{"formula": "Al5GaP3Sb3", "sg": "Pmm2, no. 25", "xc": "HLE17", "computed largest Eg near the Fermi energy [eV]": 1.117, "computed HOMO-LUMO gap [eV]": 1.117}
{"formula": "NaCs2AsBr6", "sg": "Fm-3m, no. 225", "case": "neutral bromine self-interstitial, 30-atom simulation cell", "xc": "HSE", "remark": "doubtful", "computed largest Eg near the Fermi energy [eV]": 1.628}
{"formula": "delafossite CuInO2", "sg": "R-3m", "case": "Mn substituting for In, 1 in 7", "xc": "MGGAC", "remark": "doubtful", "computed largest Eg near the Fermi energy [eV]": 0.566}
{"formula": "TiP2O6F2", "sg": "P-3, no. 147", "xc": "HSE06+D3(BJ)", "computed largest Eg near the Fermi energy [eV]": 4.958, "computed HOMO-LUMO gap [eV]": 4.958}
{"formula": "HfSr3Ge2O9", "sg": "P-3m1, no. 164", "case": "substitutional gallium on the germanium site, 1 out of 6", "xc": "HSE", "computed largest Eg near the Fermi energy [eV]": 4.530, "computed HOMO-LUMO gap [eV]": 0.000}
{"formula": "BaSbGaS4", "sg": "P21/m", "case": "Br substituting for S (site 1 of 3), 1 in 16", "xc": "HSE", "computed largest Eg near the Fermi energy [eV]": 2.357, "computed HOMO-LUMO gap [eV]": 0.000, "largest atomic spin magnetic moment [Bohr magnetons]": 0.173}
{"formula": "In2GaAs3", "sg": "P21", "case": "neutral Ga-on-In antisite (site 2 of 2), 24-atom cell", "xc": "HSE", "computed largest Eg near the Fermi energy [eV]": 0.546, "computed HOMO-LUMO gap [eV]": 0.546}
{"formula": "Al7InP5As3", "sg": "Cm, no. 8", "case": "neutral interstitial copper, 32-atom simulation cell", "xc": "optPBE-vdW", "computed largest Eg near the Fermi energy [eV]": 1.274, "computed HOMO-LUMO gap [eV]": 0.000}
{"formula": "Ga5P2As2Sb", "sg": "C2, no. 5", "xc": "N12-SX", "computed largest Eg near the Fermi energy [eV]": 1.787, "computed HOMO-LUMO gap [eV]": 1.787}
{"formula": "Al4CdP4Se", "sg": "R3m, no. 160", "case": "neutral missing aluminum atom (site 4 of 4), 40-atom simulation cell", "xc": "HSE", "computed largest Eg near the Fermi energy [eV]": 1.153, "computed HOMO-LUMO gap [eV]": 0.000}
{"formula": "AlSc3N4", "sg": "Pmmm, no. 47", "case": "substitutional indium on the scandium site (site 2 of 2), 1 out of 12", "xc": "revPBE0", "computed largest Eg near the Fermi energy [eV]": 2.395, "computed HOMO-LUMO gap [eV]": 2.395}
{"formula": "HfSe3", "sg": "P21/m, no. 11", "case": "substitutional yttrium on the hafnium site, 1 out of 8", "xc": "HSE06+D3(BJ)", "computed largest Eg near the Fermi energy [eV]": 0.683, "computed HOMO-LUMO gap [eV]": 0.000, "lab value": "undoped HfSe3 (P21/m): band gap = 1.02 eV"}
{"formula": "alpha-cristobalite GeO2", "sg": "P41212", "xc": "r2SCAN+rVV10", "computed largest Eg near the Fermi energy [eV]": 4.127, "computed HOMO-LUMO gap [eV]": 4.127, "lab value": "GeO2 (rutile, P42/mnm): band gap = 4.68 eV (10 K, optical absorption)"}
{"formula": "Rh4BaO8", "sg": "R-3m, no. 166", "case": "substitutional sulfur on the oxygen site (site 1 of 2), 1 out of 16", "xc": "M08-HX", "computed largest Eg near the Fermi energy [eV]": 2.725, "computed HOMO-LUMO gap [eV]": 2.456}
{"formula": "Bi2O2Se", "sg": "I4/mmm", "case": "Ag substituting for Bi, 1 in 10", "xc": "HSE", "computed largest Eg near the Fermi energy [eV]": 0.846, "computed HOMO-LUMO gap [eV]": 0.538}
{"formula": "Zn4Mg3O7", "sg": "Imm2, no. 44", "xc": "r2SCAN+D3(BJ)-ATM", "computed largest Eg near the Fermi energy [eV]": 2.138, "computed HOMO-LUMO gap [eV]": 2.138}
{"formula": "Ga2In2S3Te", "sg": "Pm, no. 6", "case": "neutral tellurium-on-indium antisite defect (6-fold site), 32-atom simulation cell", "xc": "GGA-PBEsol", "remark": "doubtful: it relaxed to a cell whose proportions differ from the given one's by over 8%", "computed largest Eg near the Fermi energy [eV]": 0.300, "computed HOMO-LUMO gap [eV]": 0.000}
{"formula": "MgFr2S2", "sg": "Ibam, no. 72", "xc": "r2SCAN0", "computed largest Eg near the Fermi energy [eV]": 4.127, "computed HOMO-LUMO gap [eV]": 4.127}
{"formula": "ZnCN2", "sg": "C2, no. 5", "case": "substitutional selenium on the nitrogen site, 1 out of 16", "xc": "LDA", "remark": "doubtful", "computed largest Eg near the Fermi energy [eV]": 1.581, "lab value": "undoped ZnCN2 (I-42d): band gap = 4.32 eV (indirect gap)"}
{"formula": "Zn3CdMg2O6", "sg": "Pm, no. 6", "case": "neutral missing zinc atom (site 3 of 3), 24-atom simulation cell", "xc": "HSE", "computed largest Eg near the Fermi energy [eV]": 1.399, "computed HOMO-LUMO gap [eV]": 0.078, "net spin magnetisation per cell [Bohr magnetons]": 2, "largest atomic spin magnetic moment [Bohr magnetons]": 0.490}
{"formula": "Ga7P4As3", "sg": "Cm", "case": "Ge substituting for As (site 2 of 3), 1 in 9", "xc": "HSE", "remark": "doubtful", "computed largest Eg near the Fermi energy [eV]": 1.550}
{"formula": "HfCu2Se3", "sg": "P21/m, no. 11", "xc": "r2SCAN+D3(BJ)", "computed largest Eg near the Fermi energy [eV]": 0.578, "computed HOMO-LUMO gap [eV]": 0.578}
{"formula": "Ga8P3As5", "sg": "R3m, no. 160", "xc": "HISS", "computed largest Eg near the Fermi energy [eV]": 2.096, "computed HOMO-LUMO gap [eV]": 2.096}
{"formula": "Ta2O5", "sg": "Pmmn", "case": "Ge substituting for O (site 1 of 3), 5% Ge", "xc": "GGA-PBEsol", "computed largest Eg near the Fermi energy [eV]": 1.119, "computed HOMO-LUMO gap [eV]": 0.519, "lab value": "undoped Ta2O5 (phase not stated): band gap = 4.0 eV (approximate)"}